Computed values

Crystal  Symmetry  Case  Functional  Remark  Result  experimental value
barium lead hafnium oxide BaPbHf2O6  Amm2  In atom occupying a Hf lattice site (InHf), 1 out of 6  DFT (r2SCAN)  -  net spin moment of the cell 1 μB; largest spin moment on one atom 0.098 μB  -
Al7As2Sb5  P1  neutral Sb vacancy (VSb) (site 4 of 5), 42-site supercell  DFT (r2SCAN)  -  mean outward shift of the defect site's first shell of neighbours -0.421 Å; largest shift of a host atom 0.670 Å  -
rhodium nickel platinum germanide Rh2NiPtGe2  P-4m2  -  DFT (PBEsol)  -  transverse speed of sound in a polycrystal 2.325 km/s; elastic Debye temperature 316.3 K  -
Pd-Sn compound Pd5Sn  R32  Au atom occupying a Pd lattice site (AuPd) (next to 10 Pd and 2 Sn), 1 out of 20  hybrid DFT (HSE06)  -  substitution energy 0.15 eV  -
D03 triiron silicide  -  Sb atom occupying a Si lattice site (SbSi), 1 out of 8  WC  -  density of states within about 0.4 eV of the Fermi level 0.899 states/eV per atom; spin polarisation near the Fermi level 18.32 %; net spin moment of the cell 37.56 μB; largest spin moment on one atom 2.450 μB  -
WPtNi2  I-4m2  neutral W-on-Ni antisite (site 2 of 2), 36-atom cell  DFT (r2SCAN)  -  mean outward shift of the defect site's first shell of neighbours 0.030 Å; largest shift of a host atom 0.088 Å  -
yttrium manganese aluminum sulfide Y3MnAlS7  P63  -  hybrid DFT (HSE06)  -  net spin moment of the cell 10 μB; largest spin moment on one atom 4.458 μB  -
magnesium copper oxide Mg4CuO5  I4/mmm  Li atom occupying a Cu lattice site (LiCu), 1 out of 5  SCAN+rVV10  -  density of states within about 0.4 eV of the Fermi level 0.060 states/eV per atom; spin polarisation near the Fermi level -91.10 %; net spin moment of the cell 5.001 μB; largest spin moment on one atom 0.757 μB  -
ZrSbSe  C2/m  Mo substituting for Sb, 1 in 10  HISS  -  density of states within about 0.4 eV of the Fermi level 0.191 states/eV per atom  -
nickel gallium sulfide Ni2GaS3  Cc  -  hybrid DFT (HSE06)  -  density of states within about 0.4 eV of the Fermi level 0.516 states/eV per atom  -
Mg-Ru-In compound Mg2RuIn  P63/mmc  Cd atom occupying an In lattice site (CdIn), 1 out of 8  DFT (r2SCAN)  -  density of states within about 0.4 eV of the Fermi level 0.506 states/eV per atom  -
NaGeBiTe3  P3m1  -  rVV10  -  calculated band gap 0.89 eV  -
Ni-Cu-Al compound NiCuAl2  Fm-3m  Li atom occupying a Cu lattice site (LiCu), 1 out of 8  hybrid DFT (HSE06)  doubtful: it includes the strain energy of another functional's geometry  substitution energy 0.05 eV  -
ordered KHfBr0.5Cl2.5  Amm2  -  MS-B86bl  doubtful: it includes the strain energy of another functional's geometry  formation energy -1.38 eV per atom  -
copper palladium oxide Cu4PdO8  F-43m  -  DFT (r2SCAN)  -  transverse speed of sound in a polycrystal 2.378 km/s; elastic Debye temperature 358.7 K  -
Ni3Pd2Ag3  C2  -  EAM (force field)  -  volume 14.5 Å³ per atom  -
Sc2S2Se  Immm  -  MACE-MPA-0 (machine-learned potential)  -  bulk modulus 48 GPa  -
NbWV2S5Te3  Pm  -  r2SCAN+D3(BJ)  -  density of states within about 0.4 eV of the Fermi level 0.357 states/eV per atom; spin polarisation near the Fermi level -40.44 %; largest spin moment on one atom 1.322 μB; energy of mixing from W2V2S5Te3 and Nb2V2S5Te3 in the Pm structure 0.534 meV/atom  -
Co-Ni compound Co5Ni2  C2/m  (001) face, 5.4 Å thick film  AM05  -  work function 3.96 eV  -
lanthanum silver aluminum germanide La3AgAl3Ge2  P31m  neutral Ge vacancy (VGe), 27-atom supercell, referenced to the pure elements  DFT (PBEsol)  -  formation energy 1.96 eV  -
ordered Cd0.2Hg0.8Se0.2S0.6Te0.2  C222  -  DFT-LDA  doubtful: it includes the strain energy of another functional's geometry  energy of mixing from CdHg4Se4Te and CdHg4S4Te in the I-4m2 structure 5.611 meV/atom  -
Sc-Pd-Ga compound Sc2Pd2Ga  Immm  -  DFT (PBEsol)  -  elastic Debye temperature 263.9 K  -
ordered W0.5Mo0.5  P4/nmm  (100) face, 8.9 Å thick film  r2SCAN+SOC  -  calculated band gap 0.00 eV  -
magnesium rhodium aluminum germanide Mg2RhAl4Ge2  C2/m  Sn atom occupying an Al lattice site (SnAl), 1 out of 16  hybrid DFT (HSE06)  -  density of states within about 0.4 eV of the Fermi level 0.207 states/eV per atom  -
In6GaSn2  C2/m  (100) surface, 12.4 Å film  DFT (PBEsol)  -  mean distance to the nearest neighbour 3.110 Å; distance between the film's outermost nuclei 10.62 Å; shortest distance between two atoms 3.002 Å  -
titanium vanadium ruthenium silicide TiV3Ru2Si4  Amm2  -  PET-OMat-S (machine-learned potential)  -  formation energy -0.54 eV per atom  -
gold silver germanide Au6Ag5Ge  C2/m  -  MACE-MPA-0 (machine-learned potential)  without LO-TO splitting  highest zone-center phonon frequency 140 cm⁻¹  -
In2GaTe2Se  I4mm  neutral Te-on-Ga antisite (TeGa), 30-site supercell  HSEsol  -  density of states within about 0.4 eV of the Fermi level 0.351 states/eV per atom  -
tantalum tungsten oxide TaWO4  Cm  free-standing 2D crystal, 2 layers thick  r2SCAN+D3(BJ)  -  cleavage energy 0.46 J/m²  -
barium gold phosphide BaAu2P4  Fddd  (100) face, 6.5 Å thick film  hybrid DFT (HSE06)  -  calculated band gap 0.00 eV  -
B8 barium oxide  -  (10-10) face, 16.2 Å thick film  hybrid DFT (HSE06)  -  calculated band gap 1.75 eV  bulk BaO (Fm-3m): band gap 3.95 eV
Pt-Au-Zn compound PtAu2Zn  P4mm  Al atom occupying a Zn lattice site (AlZn), 12.5% Al doping  DFT-LDA  -  density of states within about 0.4 eV of the Fermi level 0.293 states/eV per atom  -